{"compound": "trigonal Y2ZrRh3", "space_group": "P-3m1", "system": "Sr incorporated on the Y sublattice, substitution level 1/12", "method": "r²SCAN", "lattice constant a [Å]": 4.751, "lattice constant c [Å]": 5.927, "mean distance from the doped site to its 14 nearest neighbours [Å]": 3.199, "change in volume per atom [%]": 0.644}
{"compound": "cubic Li3Tl", "space_group": "Fm-3m", "system": "Ge incorporated on the Tl sublattice, substitution level 1/8", "method": "MS1", "remark": "doubtful: it includes the strain energy of another functional's geometry", "substitution energy [eV]": 0.0}
{"compound": "PtTe5", "space_group": "Cmmm", "system": "(100) surface, 6.2 Å film", "method": "r²SCAN+SOC", "remark": "doubtful: it includes the strain energy of another functional's geometry", "surface energy [J/m²]": 0.5}
{"compound": "orthorhombic Na2PdSe2", "space_group": "Cmc21", "system": "(100) facet, 7.4 Å thick layer", "method": "PBEsol", "mean distance to the nearest neighbour [Å]": 2.579, "distance between the film's outermost nuclei [Å]": 6.080, "shortest distance between two atoms [Å]": 2.319}
{"compound": "orthorhombic Mg5Zn", "space_group": "Pmmm", "system": "Cd incorporated on the Zn sublattice, substitution level 1/12", "method": "optB88-vdW", "density of states within about 0.4 eV of the Fermi level [states/eV per atom]": 0.395}
{"compound": "Y2ZnIn", "space_group": "P4/mmm", "system": "(110) surface, 7.6 Å film", "method": "r²SCAN+SOC", "density of states within about 0.2 eV of the Fermi level [states/eV per atom]": 0.786}
{"compound": "tetragonal ordered TiTa0.5Nb0.5C2", "space_group": "P4mm", "system": "(110) facet, 11.0 Å thick layer", "method": "GAM", "density of states within about 0.2 eV of the Fermi level [states/eV per atom]": 0.310}
{"compound": "rock-salt columbium carbide", "space_group": "Fm-3m", "method": "PET-OMat-S (machine-learned potential)", "volume [Å³ per atom]": 11, "lab value": "volume 11.16 Å³/atom (diffraction)"}
{"compound": "orthorhombic BaCaZnP2", "space_group": "Cmc21", "system": "Lu incorporated on the Ca sublattice, substitution level 1/12", "method": "r²SCAN", "lattice constant a [Å]": 4.219, "lattice constant b [Å]": 16.87, "lattice constant c [Å]": 6.942, "mean distance from the doped site to its 13 nearest neighbours [Å]": 3.166, "change in volume per atom [%]": -0.653}
{"compound": "rhombohedral Ca2SCl2", "space_group": "R-3m", "method": "vdW-DF-C09", "shear modulus (Hill average) [GPa]": 17.01, "Young's modulus (Hill average) [GPa]": 42.78, "elastic constant C11 [GPa]": 72.60, "elastic constant C12 [GPa]": 18.81, "elastic constant C13 [GPa]": 15.98, "elastic constant C33 [GPa]": 34.75}
{"compound": "HfPt2Au", "space_group": "P4/mmm", "system": "(110) surface, 7.3 Å film", "method": "LDA", "work function [eV]": 5.2}
{"compound": "RhPd3As8", "space_group": "R-3", "method": "optB88-vdW", "density of states within about 0.4 eV of the Fermi level [states/eV per atom]": 0.322}
{"compound": "tetragonal BaPdCuSb2", "space_group": "P4/nmm", "method": "HSE06", "calculated band gap [eV]": 0.0}
{"compound": "hexagonal SrPtSb", "space_group": "P-6m2", "system": "neutral H at an interstitial site, 24-atom supercell, elemental reference states", "method": "LAK", "remark": "doubtful: it includes the strain energy of another functional's geometry", "defect formation energy [eV]": 0.3}
{"compound": "tetragonal ordered Mg0.5Cd0.5Se", "space_group": "P-4m2", "method": "r²SCAN", "volume [Å³ per atom]": 28}
{"compound": "orthorhombic Zr3CoSi2", "space_group": "Pnma", "method": "SevenNet-l3i5 (machine-learned potential)", "remark": "without LO-TO splitting", "top optical phonon [cm⁻¹]": 362}